Crystal & Space group & Functional & Result & measured \\
\hline
Pd3Si & Pnma & DFT-LDA & cell length a 5.636 angstrom; length of lattice vector b 7.483 angstrom; c 5.247 angstrom & a = 5.735, b = 7.555, c = 5.26 Å (diffraction, on the paper's own axes) \\
monoclinic niobium pentafluoride & C2/m & OFR2 & cell length a 9.488 angstrom; length of lattice vector b 14.292 angstrom; c 5.015 angstrom; angle β between lattice vectors a and c 97.68 deg & a = 9.486, b = 14.297, c = 4.989 Å (single crystal, 100 K, single-crystal XRD, on the paper's own axes) \\